BaSrFeBiO6 (F-43m, cubic), 4 GPa
functional: HSE06
remark: not the ground state
largest spin moment on one atom: 3.095 μB

Ca2Ni12As4P3 (P-6)
functional: PBE
net magnetic moment: 0.0 μB/atom

wurtzite CdS (P63mc), +0.8% biaxial strain in the (0001) plane
functional: PBE
lattice constant a: 4.234 Å
lattice constant c: 6.789 Å
density: 4.553 g/cm³
mean distance to the nearest neighbour: 2.577 Å
shortest distance from Cd to its first shell of neighbours: 2.577 Å
longest distance from Cd to its first shell of neighbours: 2.578 Å
expt.: unstrained CdS (wurtzite, P63mc): a = 4.16, c = 6.756 Å, density = 4.83 g/cm³

α-quartz silicon(IV) oxide (P3_121, trigonal), (0001) biaxial strain, ε = +2.4%
functional: non-SCC DFTB (tight binding)
volume: 13 Å³/atom
expt.: unstrained SiO2 (P3221): volume = 12.55 Å³/atom (diffraction)

PbPS3, ultrathin sheet, constrained to the SnPS3 lattice
functional: SCAN
electron affinity: 4.0 eV

Ge7Si (Cmm2, orthorhombic), (001) biaxial strain, ε = +2%
functional: PET-OMat-S (machine-learned potential)
energy relative to the unstrained cell: 7.706 meV/atom
mean in-plane stress, positive in tension: 2.539 GPa

indium monoiodide (Cmcm, orthorhombic), +0.8% [010] uniaxial strain
functional: r2SCAN
lattice constant a: 4.871 Å
lattice constant b: 12.99 Å
lattice constant c: 4.814 Å
density: 5.271 g/cm³
mean distance to the nearest neighbour: 3.233 Å
shortest distance from I to its first shell of neighbours: 3.233 Å
expt.: InI (Cmcm): a = 4.75, b = 12.76, c = 4.91 Å (diffraction, on the paper's own axes); unstrained InI (Cmcm): density = 5310 kg/m³, or 5.31 g/cm³

BaMg2P2 (P-3m1, trigonal), (0001) biaxial strain, ε = +1.5%
functional: r2SCAN
mean electron effective mass: 0.40 m_e